Q: What does GGA-PBE give for neutral interstitial magnesium in ZnMgSe2 in P3m1 (36-atom supercell)?
A: The largest atomic spin magnetic moment is 0.000 μB.

Task: estimate the HSEsol result for Fe2O3 in R-3c.
Answer: largest atomic spin magnetic moment 0.890 μB
Measurements on Fe2O3 (hematite, R-3c) find an ordered moment of 4.9 μB (for Fe, bulk).

Q: What does GGA-PBE give for a neutral oxygen vacancy in scheelite-type VLuO4 in I41/a (24-atom supercell) (remark: doubtful)?
A: The largest atomic spin magnetic moment is 1.327 μB.

Task: estimate the GGA-PBEsol result for a (111) film of CoSi2 (about 12 Å thick, with V for the outermost Si) (remark: doubtful).
Answer: largest atomic spin magnetic moment 0.227 μB

Q: What does GGA-PBE give for VTiO4 in I-4m2?
A: The largest atomic spin magnetic moment is 0.784 μB.

Q: What does LDA+U give for VOCl in Pmmn (with +1.5% equibiaxial strain applied parallel to (001))?
A: The largest atomic spin magnetic moment is 1.900 μB.
As measured, unstrained VOCl (Pmmn) has an ordered moment of 1.3 μB (for V, 2 K, neutron powder diffraction).

Q: What does GGA-PBEsol give for aluminum at the silicon position (6-fold site) in SnGe3Si2N8 in R3m (site fraction 1/4)?
A: The largest atomic spin magnetic moment is 0.070 μB.

Task: estimate the GGA-PBEsol result for Cl substituting for O in tetragonal scheelite BiVO4 in I41/a (6.25% Cl) (remark: doubtful: differences from other cells or methods may come from unequal k-meshes, smearings or other settings).
Answer: largest atomic spin magnetic moment 0.598 μB